Q: What does DFT-HSE06 give for CdZn3S2Se2 in Cmm2?
A: The calculated smallest direct gap is 2.436 eV and the hole mass (harmonic mean over directions) is 0.379 m_e.

Task: estimate the DFT (LDA) result for tetragonal SrAg₂SnSe₄ in I4̄2m (same cell size and shape as CaAg₂SnSe₄).
Answer: calculated smallest direct gap 0.566 eV

Q: What does mBJ give for monoclinic MgCdZn₄Se₆ in Cm?
A: The calculated smallest direct gap is 2.754 eV.

Q: What does DD-RSH-CAM give for tetragonal NaNbWO₆ in P4̄2₁m (ε_biax = +1% in the (001) plane)?
A: The calculated smallest direct gap is 4.968 eV.

Q: What does DFT-HSE06 give for trigonal Cd₃Mg₃S₂Se₄ in P3m1 (under uniaxial strain of -1% in the [112̄0] direction)?
A: The calculated smallest direct gap is 2.222 eV, the hole mass (harmonic mean over directions) is 0.540 m_e, the energy relative to the unstrained cell is 0.451 meV/atom and the uniaxial stress, positive in tension is -0.491 GPa.

Q: What does M06-SX give for triclinic AsI₂ in P1̄?
A: The calculated smallest direct gap is 2.431 eV.

Task: estimate the r2SCAN0 result for AgYS2O8 in C2/m.
Answer: calculated smallest direct gap 6.700 eV and median energy of the optical transitions 14.59 eV

Task: estimate the DFT-HSE06 result for monoclinic Cu₂CdSnSTe₃ in Cm.
Answer: calculated smallest direct gap 0.711 eV

Q: What does DFT-HSE06 give for orthorhombic Mg₃NbN₃ in Cmcm?
A: The calculated smallest direct gap is 0.301 eV.

Task: estimate the HSE06+D3 result for C2Cl16Si6 in P-1 (at 3 GPa).
Answer: calculated smallest direct gap 5.861 eV

Task: estimate the PBE0@PBE result for rhombohedral Li₄NCl in R3̄m (ε_biax = +1.5% in the (101̄0) plane).
Answer: calculated smallest direct gap 3.678 eV

Task: estimate the DFT (LDA) result for trigonal Li₂CeN₂ in P3̄m1.
Answer: calculated smallest direct gap 1.320 eV

Q: What does TASK give for RbTeO4F in P-1?
A: The calculated smallest direct gap is 3.676 eV.

Experimentally, unstrained Zn3P2 (P42/nmc) has a band gap of 1.5 eV.
Task: estimate the PBEsol+D3(BJ) result for tetragonal zinc phosphide (ε_biax = -3% in the (001) plane).
Answer: calculated smallest direct gap 0.157 eV

Q: What does r2SCAN+rVV10 give for monoclinic C₄H₁₀Cl₂N₁₀Zn in C2/c (under an applied pressure of 12 GPa)?
A: The calculated smallest direct gap is 4.606 eV.

Task: estimate the revM06 result for monoclinic Mg₂Hf₂Pt₄SbAs₃ in C2 (-2.4% biaxial strain parallel to (001), zero out-of-plane strain) (remark: doubtful).
Answer: calculated smallest direct gap 0.974 eV

Task: estimate the evGW0@r2SCAN result for tetragonal K₅AgO₂Te in P4/mmm.
Answer: calculated smallest direct gap 3.138 eV

As measured, As2Se3 (phase not stated) has a smallest direct gap of 2.0 eV (single crystal, 300 K, optical absorption).
Q: What does r2SCAN+D3(BJ) give for monoclinic As₂Se₃ (arsenic triselenide) in C2/m?
A: The calculated smallest direct gap is 0.813 eV.

Task: estimate the HLE17 result for rhombohedral NaIn₄I₅ in R3̄m (ε_biax = +2.4% in the (0001) plane).
Answer: calculated smallest direct gap 2.667 eV

Q: What does DFT-HSE06 give for B3 beryllium sulfide?
A: The calculated smallest direct gap is 6.836 eV and the hole mass (harmonic mean over directions) is 0.442 m_e.

Q: What does DFT-HSE06 give for monoclinic Ba₅SnS₆ in C2/m (ε_biax = +1.5% in the (100) plane)?
A: The calculated smallest direct gap is 2.895 eV, the energy relative to the unstrained cell is 3.745 meV/atom and the mean in-plane stress, positive in tension is 1.073 GPa.

When Li3TaO4 (alloy, Fm-3m) is measured, the smallest direct gap is 4.95 eV (diffuse reflectance).
Task: estimate the DFT-HSE06 result for orthorhombic Li₃TaO₄ (lithium orthotantalate) in Pmn2₁.
Answer: calculated smallest direct gap 7.221 eV

Task: estimate the HSE06+D3 result for tetragonal C₂₄H₂₀Si in P4̄2₁c (ε_biax = -1% in the (110) plane) (remark: doubtful: the cell may not be fully relaxed).
Answer: calculated smallest direct gap 5.168 eV

When BN (hexagonal (layered), P63/mmc) is measured, the smallest direct gap is 6.42 eV (film, 300 K, photocurrent excitation spectroscopy).
Task: estimate the HSE06@PBE result for h-boron nitride in P6₃/mmc.
Answer: calculated smallest direct gap 4.853 eV

Q: What does DSH give for tetragonal PbMoO₄ (lead molybdate) in I4₁/a (under an applied pressure of 16 GPa)?
A: The calculated smallest direct gap is 3.099 eV.

Task: estimate the TASK result for rhombohedral Sn₃S₅Se in R3.
Answer: calculated smallest direct gap 2.134 eV

In experiments on unstrained Al4SiC4 (hexagonal wurtzite-type Al4SiC4, P63mc), the smallest direct gap is 3.2 eV (phase modulated spectroscopic ellipsometry).
Q: What does WC give for hexagonal Al₄SiC₄ (ε_biax = -3% in the (0001) plane)?
A: The calculated smallest direct gap is 1.681 eV.

Q: What does PBEsol+D3 give for monoclinic LuSbO₄ in P2/c?
A: The calculated smallest direct gap is 2.287 eV.

Task: estimate the DFT-HSE06 result for tetragonal CsMg₄SbAs₂ in P4/mmm (ε_biax = +2% in the (100) plane).
Answer: calculated smallest direct gap 1.510 eV, hole mass (harmonic mean over directions) 0.401 m_e, energy relative to the unstrained cell 4.271 meV/atom and mean in-plane stress, positive in tension 1.146 GPa

Task: estimate the DFT-HSE06 result for Hf2ZrSnO8 in I-42m.
Answer: calculated smallest direct gap 5.512 eV

As measured, LiTaO3 (R3c) has a smallest direct gap of 4.9 eV (298 K).
Q: What does HSE06@PBE give for LiTaO3 in P4/mbm?
A: The calculated smallest direct gap is 4.554 eV.

Task: estimate the HSE06+D3 result for monoclinic SbSe₂ in C2/m (ε_biax = -1% in the (001) plane).
Answer: calculated smallest direct gap 1.443 eV, energy relative to the unstrained cell 1.533 meV/atom and mean in-plane stress, positive in tension -0.869 GPa